{"formula": "Ti2NbC2N", "sg": "#107", "xc": "PET-OMat-S (machine-learned potential)", "polycrystalline shear modulus in the Voigt-Reuss-Hill approximation [GPa]": 166.2, "aggregate Young's modulus Y (VRH) [GPa]": 412.8, "c11 [GPa]": 490.8, "c12 [GPa]": 184.6, "c13 [GPa]": 131.9, "c33 [GPa]": 519.3}
{"formula": "O3-NaScO2", "case": "pressure: 4 GPa", "xc": "GW (G₀W₀@PBEsol)", "calculated minimum vertical band gap [eV]": 7.269}
{"formula": "L12 Pt3In", "sg": "Pm-3m", "xc": "SCAN", "V/N [Å3/atom]": 16, "measured": "volume 15.86 Å³/atom (diffraction)"}
{"formula": "B1 CaSe", "case": "[001] axis strained by +2.25%, remaining dimensions unchanged", "xc": "MACE-MPA-0+D3(BJ) (machine-learned potential)", "elastic strain energy [meV/atom]": 4.549, "uniaxial stress (tension positive) [GPa]": 2.406}
{"formula": "AlBN2", "sg": "#115", "xc": "HSE06@PBE", "calculated minimum vertical band gap [eV]": 4.517}
{"formula": "InBP2", "sg": "#160", "xc": "PET-OMAD-S (machine-learned potential)", "E_f [eV atom⁻¹]": 0.1}
{"formula": "ScInN2", "sg": "#156", "xc": "PBE0", "calculated bandgap energy [eV]": 3.2}
{"formula": "zinc-blende InP", "sg": "#216", "case": "-3% axial strain in the [001] direction", "xc": "CHGNet 0.3.0 (machine-learned potential)", "elastic strain energy [meV/atom]": 1.234, "uniaxial stress (tension positive) [GPa]": -0.453}